Computed values

r²SCAN+rVV10 gives AsTe2 (C2, no. 5) a cell volume per atom of 30.4 Å³/atom.
HSE06, on r²SCAN's cells gives CsLiThSe3 (Cmcm, no. 63) a dE_g/d(ln V) (HSE06) of 1.07 eV and a pressure derivative of the HSE06 energy gap of -46.0 meV per GPa.
r²SCAN gives KNi4Be2As2 (I4/mmm, no. 139) an E_form of -0.39 eV/atom.
HSE predicts that Na3Y(CO3)3 (Ama2, no. 40) has a cell volume per atom of 11.9 Å³/atom. As measured, it has a volume of 11.75 Å³/atom (293 K, diffraction).
GGA-PBE gives Cs2CaYbF6 (Fm-3m) a net spin moment of 0.00 μ_B/atom.
HSE gives KAuBi (P63/mmc) an E_form of -0.28 eV/atom.
r²SCAN+U+rVV10 gives Mn4AsBr5 (I41/a, no. 88) a net spin moment of 0.00 μ_B/atom.
G0W0@r²SCAN (with r²SCAN's spin-orbit coupling added) predicts that CsLu2O3(OH) (I4mm) has a calculated direct QP gap (G₀W₀+SOC) of 4.80 eV and a calculated difference between the direct and fundamental band gaps (G0W0+SOC) of 0.00 eV.
HSE predicts that NaNbO3 (Pmc21) has a calculated energy gap of 3.84 eV. Measurements on it find an optical gap of 3.52 eV (orthorhombic, powder, diffuse reflectance Tauc plot).
GGA-PBE gives MnPt (P4/mmm, no. 123) a cell volume per atom of 14.6 Å³/atom. Measurements on it find a volume of 14.66 Å³/atom (diffraction).
HSEsol gives Rb2CuInBr6 (P21, no. 4) a calculated smallest valence-to-conduction band separation at the same k-point of 2.85 eV, a mass per unit volume of 4.25 g/cc and an E_hull (compound itself excluded from the hull) of 13 meV atom⁻¹.
r²SCAN gives ZrMnFePd5 (I4mm, no. 107) a cell volume per atom of 15.2 Å³/atom.
r²SCAN gives LiLaMgAu (F-43m, no. 216) an E_form of -0.45 eV/atom.
r²SCAN+rVV10 gives Cs2Ag2SnTe4 (Ibam, no. 72) a calculated smallest valence-to-conduction band separation at the same k-point of 1.13 eV.
r²SCAN gives Co3Al2Si (P-3m1, no. 164) a mass per unit volume of 6.53 g/cc, an E_hull (compound itself excluded from the hull) of 3 meV atom⁻¹, an E_coh of 4.86 eV/atom and a total DOS at the Fermi energy of 0.32 per eV per atom.
GGA-PBE predicts that Mg2Co3Si (R-3m) has a net spin moment of 0.45 μ_B/atom.